DFT results

Formula; Symmetry; Case; Functional; Remark; Result; experiment
chalcopyrite cadmium germanium arsenide; No. 122; -; HSEsol; -; "elastic stiffness coefficient c33 90.4 GPa; elastic stiffness coefficient c44 45.5 GPa; elastic stiffness coefficient c66 44.2 GPa"; C33 = 83.4 GPa (tetragonal, single crystal, 298 K), C44 = 43.2 GPa (single crystal), C66 = 40.8 GPa (tetragonal, single crystal, 298 K)
hafnium tin carbide MAX phase; No. 194; -; rVV10; -; K_0 137 GPa; bulk modulus = 169 GPa (MAX phase)
Ba2BiInS5; Cmc21; on the r2SCAN+rVV10 structure; QSGW with the vertex; -; computed minimum vertical gap between the valence and conduction bands 3.25 eV; -
cubic Li₂Pt₃B; No. 212; -; SCAN; -; cell parameter a 6.735 angstrom; a = 6.755 Å
triclinic potassium dimolybdate; No. 2; -; hybrid DFT (HSE06); -; volume 17 Å³ per atom; volume = 15.79 Å³/atom (diffraction)
cubic Cd₄As₂Br₃; No. 205; -; revPBE; -; heat of formation -0.5 eV/atom; -
orthorhombic CsYHgSe₃; No. 63; -; revTPSS; -; heat of formation -1.3 eV/atom; -
tetragonal HfAu₂; No. 139; -; HSEsol; -; volume 18 Å³ per atom; -
orthorhombic tantalum(V) nitride; No. 63; -; PBE+D3; the highest polar mode's; TO phonon frequency at Γ 841 cm^-1; -
anatase titanium dioxide; No. 141; -; r²SCAN+D4; -; heat of formation -3.4 eV/atom; formation enthalpy = -939.7 kJ/mol (anatase, 298 K)
half-Heusler titanium cobalt antimonide; -; -; r²SCAN0; -; volume 17 Å³ per atom; -
triclinic Ce₆Si₄S₁₇; No. 2; r2SCAN-optimized structure; LC-ωPBE; -; computed electronic band gap 8.6 eV; band gap = 2.56 eV (triclinic)